r2SCAN meta-GGA gives CoFe4B2P (space group I4/mcm, No. 140) a maximum local magnetic moment of 2.12 μ_B, a magnetization of 1.45 T, a Fermi-level spin polarization magnitude of 55 % and an energetic preference for ferromagnetism over the lowest-lying alternative ordering of 6 meV per magnetic atom. Measurements on CoFe4B2P (alloy, tetragonal Cr5B3 type, I4/mcm) find a saturation moment per atom of 0.8387 μB (5 K, SQUID magnetometry).
r²SCANh gives LaGeS3 (space group P21/c, No. 14) (remark: without LO-TO splitting) a highest phonon wavenumber at q = 0 (without LO–TO splitting) of 426 cm-1.
r²SCANh predicts that Y2NS (space group R-3m, No. 166) has a computed band gap of 0.00 eV.
r²SCAN+U predicts that Ni2AgSeO6 (space group P1, No. 1) has an E_f of -0.78 eV atom⁻¹.
DFT (PBEsol) predicts that Pd5La(30-31) (space group P6/mmm, No. 191) has an E_vac − EF of 4.22 eV.
r2SCAN meta-GGA predicts that L21 AlMnRh2 has a D_calc of 8.79 g/cm3, a formation energy ΔEcp relative to the most competing phases of -13 meV per atom, an energy of cohesion of 5.27 eV atom⁻¹ and a Fermi-level density of states of 0.47 per eV per atom.
isotropic Eliashberg theory in PBEsol predicts that CoIn3 (space group P42/mnm) has an isotropic Migdal–Eliashberg critical temperature of 0.0 K.
r²SCAN+U gives CoLi8O6 (space group P63cm, No. 185) (remark: without LO-TO splitting) a highest phonon wavenumber at q = 0 (without LO–TO splitting) of 729 cm-1.
r2SCAN meta-GGA predicts that VBa2N3 (space group Cmce, No. 64) has an incompressibility of 80 GPa.
HSE06, on the structure from r²SCAN+U, of the electrons alone, at long wavelengths gives V4BaO9 (space group P2/c, No. 13) a double refraction of 0.299 and a refractive index of 2.150.
r²SCAN+U with independent particles and r²SCAN+U's gap, at long wavelengths gives La3VO6 (space group Cmc21) a zero-frequency birefringence at the independent-particle level of 0.041 and a n(0) (IPA) of 2.11.
r2SCAN meta-GGA gives ZnHf3O(001) (space group Cmcm, No. 63) a surface formation energy of 2.04 J/m2.